DFT results

formula  symmetry  functional  result  measured
ZnMgSe2  #8  r²SCAN+rVV10  dE_g/dP 72.6 meV/GPa; theoretical hydrostatic deformation potential of the gap (dE_g/dlnV) -4.25 eV; theoretical volume deformation potential of the minimum direct band gap -4.25 eV; B 58.6 GPa  -
MoFe4Sr5O15  #12  r²SCAN+U  dE_g/dP -2.2 meV/GPa; theoretical hydrostatic deformation potential of the gap (dE_g/dlnV) 0.35 eV; logarithmic volume derivative of the magnetic moment 0.20; B 161 GPa  -
BaSrSn2Se4  P2/m  r²SCAN+rVV10  dE_g/dP -25.4 meV/GPa; theoretical hydrostatic deformation potential of the gap (dE_g/dlnV) 1.23 eV; theoretical volume deformation potential of the minimum direct band gap 1.23 eV; B 48.5 GPa  -
beta-BiCsS2  #14  r²SCAN+rVV10  dE_g/dP 22.4 meV/GPa; theoretical hydrostatic deformation potential of the gap (dE_g/dlnV) -0.46 eV; theoretical volume deformation potential of the minimum direct band gap -1.23 eV; B 20.6 GPa  -
C8H12MgN2O8  #14  r²SCAN+rVV10  dE_g/dP -11.4 meV/GPa; theoretical hydrostatic deformation potential of the gap (dE_g/dlnV) 0.34 eV; theoretical volume deformation potential of the minimum direct band gap 0.70 eV; B 29.5 GPa  -
Pd2KO3  #166  r²SCAN  dE_g/dP 16.5 meV/GPa; theoretical hydrostatic deformation potential of the gap (dE_g/dlnV) -1.12 eV; theoretical volume deformation potential of the minimum direct band gap -1.27 eV; B 67.8 GPa  -
PbTe  P63/mmc  r²SCAN+rVV10  dE_g/dP -117 meV/GPa; theoretical hydrostatic deformation potential of the gap (dE_g/dlnV) 4.89 eV; theoretical volume deformation potential of the minimum direct band gap 2.78 eV; B 41.8 GPa  PbTe (Fm-3m): pressure slope of the gap -74 meV/GPa (conduction minimum at L); PbTe (rock salt, Fm-3m): bulk modulus 45.6 GPa (0 K, ultrasonic wave velocity in single crystal)
Sr2BaS3  #164  r²SCAN+rVV10  dE_g/dP -36.3 meV/GPa; theoretical hydrostatic deformation potential of the gap (dE_g/dlnV) 1.87 eV; theoretical volume deformation potential of the minimum direct band gap 2.04 eV; B 51.4 GPa  -